Crystal, Symmetry, Functional, Result, measured
C3H4N4Na2O7, C2/c, r2SCAN+rVV10, "pressure derivative of the band gap -40.5 meV/GPa; calculated bandgap volume deformation potential αV 1.13 eV; calculated direct band gap deformation potential ∂Eg,dir/∂ln V 1.09 eV; bulk modulus under hydrostatic loading 27.9 GPa", -
Ca4P2Te, "I-42d, tetragonal", r2SCAN+rVV10, "pressure derivative of the band gap -28.1 meV/GPa; calculated bandgap volume deformation potential αV 1.35 eV; calculated direct band gap deformation potential ∂Eg,dir/∂ln V 1.55 eV; bulk modulus under hydrostatic loading 48.3 GPa", -
CuAu2F8, "P-1, triclinic", r2SCAN+rVV10, "pressure derivative of the band gap -49.2 meV/GPa; calculated bandgap volume deformation potential αV 1.81 eV; calculated direct band gap deformation potential ∂Eg,dir/∂ln V 1.91 eV; d(log moment)/d(log volume) 0.11; bulk modulus under hydrostatic loading 36.9 GPa", -
C14H8Mn2MoN12, "P-1, triclinic", r2SCAN+rVV10, "pressure derivative of the band gap -180 meV/GPa; calculated bandgap volume deformation potential αV 3.52 eV; calculated direct band gap deformation potential ∂Eg,dir/∂ln V 3.52 eV; d(log moment)/d(log volume) -0.01; bulk modulus under hydrostatic loading 19.6 GPa", -
C6H16Cl2P2Sn, P-1, r2SCAN+rVV10, "pressure derivative of the band gap 12.9 meV/GPa; calculated bandgap volume deformation potential αV -0.16 eV; calculated direct band gap deformation potential ∂Eg,dir/∂ln V -0.31 eV; bulk modulus under hydrostatic loading 12.3 GPa", -
Sr2Cu2HfSe5, "C2/m, monoclinic", r²SCAN, "pressure derivative of the band gap -38.7 meV/GPa; calculated bandgap volume deformation potential αV 1.98 eV; calculated direct band gap deformation potential ∂Eg,dir/∂ln V 1.33 eV; bulk modulus under hydrostatic loading 51.1 GPa", -
C24H18Cl4Mn2N12, P-1, r2SCAN+rVV10, "pressure derivative of the band gap -74.3 meV/GPa; calculated bandgap volume deformation potential αV 1.05 eV; calculated direct band gap deformation potential ∂Eg,dir/∂ln V 0.96 eV; d(log moment)/d(log volume) 0.00; bulk modulus under hydrostatic loading 14.2 GPa", -
Ba2AlCrTe5, "Cmc21, orthorhombic", r2SCAN+rVV10, "pressure derivative of the band gap 19.7 meV/GPa; calculated bandgap volume deformation potential αV -0.64 eV; calculated direct band gap deformation potential ∂Eg,dir/∂ln V -0.43 eV; d(log moment)/d(log volume) 0.35; bulk modulus under hydrostatic loading 32.7 GPa", -
C14H8S4, Cc, r2SCAN+rVV10, "pressure derivative of the band gap -59.0 meV/GPa; calculated bandgap volume deformation potential αV 0.64 eV; calculated direct band gap deformation potential ∂Eg,dir/∂ln V 0.66 eV; bulk modulus under hydrostatic loading 10.9 GPa", -
Cs2KCrF6, "Fm-3m, cubic", r2SCAN+U, "pressure derivative of the band gap 29.7 meV/GPa; calculated bandgap volume deformation potential αV -1.21 eV; calculated direct band gap deformation potential ∂Eg,dir/∂ln V -1.21 eV; d(log moment)/d(log volume) 0.02; bulk modulus under hydrostatic loading 40.9 GPa", -
C6H12MnN8O2, C2/c, r2SCAN+rVV10, "pressure derivative of the band gap -209 meV/GPa; calculated bandgap volume deformation potential αV 3.85 eV; calculated direct band gap deformation potential ∂Eg,dir/∂ln V 3.85 eV; d(log moment)/d(log volume) -0.01; bulk modulus under hydrostatic loading 18.5 GPa", -
C2H3AgN4, "C2/c, monoclinic", r2SCAN+rVV10, "pressure derivative of the band gap -49.3 meV/GPa; calculated bandgap volume deformation potential αV 1.38 eV; calculated direct band gap deformation potential ∂Eg,dir/∂ln V 1.38 eV; bulk modulus under hydrostatic loading 27.9 GPa", -
Ba2TaWO6, "Fm-3m, cubic", r2SCAN+U, "pressure derivative of the band gap -33.3 meV/GPa; calculated bandgap volume deformation potential αV 5.75 eV; calculated direct band gap deformation potential ∂Eg,dir/∂ln V 4.59 eV; d(log moment)/d(log volume) 0.40; bulk modulus under hydrostatic loading 173 GPa", -
Ti2V4O9, "P-3c1, trigonal", r2SCAN+U, "pressure derivative of the band gap 2.0 meV/GPa; calculated bandgap volume deformation potential αV -0.43 eV; calculated direct band gap deformation potential ∂Eg,dir/∂ln V -0.43 eV; d(log moment)/d(log volume) 0.38; bulk modulus under hydrostatic loading 209 GPa", -
Na2SrMgBi2, "Pmc21, orthorhombic", r2SCAN+rVV10, "pressure derivative of the band gap 80.2 meV/GPa; calculated bandgap volume deformation potential αV -2.30 eV; calculated direct band gap deformation potential ∂Eg,dir/∂ln V -2.30 eV; bulk modulus under hydrostatic loading 28.7 GPa", -
PbFCl-type BaBrF, -, r2SCAN+rVV10, "pressure derivative of the band gap -35.5 meV/GPa; calculated bandgap volume deformation potential αV 1.59 eV; calculated direct band gap deformation potential ∂Eg,dir/∂ln V 1.59 eV; bulk modulus under hydrostatic loading 44.9 GPa", bulk modulus = 42.5 GPa (Brillouin scattering and ultrasonic)
K2Ti(OH)6, R-3, r2SCAN+rVV10, "pressure derivative of the band gap 9.5 meV/GPa; calculated bandgap volume deformation potential αV -0.25 eV; calculated direct band gap deformation potential ∂Eg,dir/∂ln V -0.11 eV; bulk modulus under hydrostatic loading 26.9 GPa", -
CaAg2TiS4, "I-42m, tetragonal", r²SCAN, "pressure derivative of the band gap -52.9 meV/GPa; calculated bandgap volume deformation potential αV 2.55 eV; calculated direct band gap deformation potential ∂Eg,dir/∂ln V -0.05 eV; bulk modulus under hydrostatic loading 48.3 GPa", -
CaSn4Te5, Immm, r2SCAN+rVV10, "pressure derivative of the band gap -58.6 meV/GPa; calculated bandgap volume deformation potential αV 2.69 eV; calculated direct band gap deformation potential ∂Eg,dir/∂ln V 2.87 eV; bulk modulus under hydrostatic loading 45.9 GPa", -
KYMo2O8, "Pbcn, orthorhombic", r²SCAN, "pressure derivative of the band gap -0.5 meV/GPa; calculated bandgap volume deformation potential αV 0.01 eV; calculated direct band gap deformation potential ∂Eg,dir/∂ln V 0.01 eV; bulk modulus under hydrostatic loading 30.2 GPa", -
InCr5S8, "P1, triclinic", r²SCAN, pressure derivative of the band gap -4.7 meV/GPa; calculated bandgap volume deformation potential αV 0.28 eV; d(log moment)/d(log volume) 0.34; bulk modulus under hydrostatic loading 58.3 GPa, -
MnCr2Se3S, "Cm, monoclinic", r²SCAN, "pressure derivative of the band gap -7.4 meV/GPa; calculated bandgap volume deformation potential αV 0.47 eV; calculated direct band gap deformation potential ∂Eg,dir/∂ln V 0.73 eV; d(log moment)/d(log volume) 0.35; bulk modulus under hydrostatic loading 63.1 GPa", -
Mg2MnTaO6, "P1, triclinic", r2SCAN+U, "pressure derivative of the band gap -15.0 meV/GPa; calculated bandgap volume deformation potential αV 2.51 eV; calculated direct band gap deformation potential ∂Eg,dir/∂ln V 2.42 eV; d(log moment)/d(log volume) 0.20; bulk modulus under hydrostatic loading 168 GPa", -
Sr4Fe6O13, Iba2, r2SCAN+U, "pressure derivative of the band gap -46.3 meV/GPa; calculated bandgap volume deformation potential αV 5.70 eV; calculated direct band gap deformation potential ∂Eg,dir/∂ln V 5.91 eV; d(log moment)/d(log volume) 0.07; bulk modulus under hydrostatic loading 123 GPa", -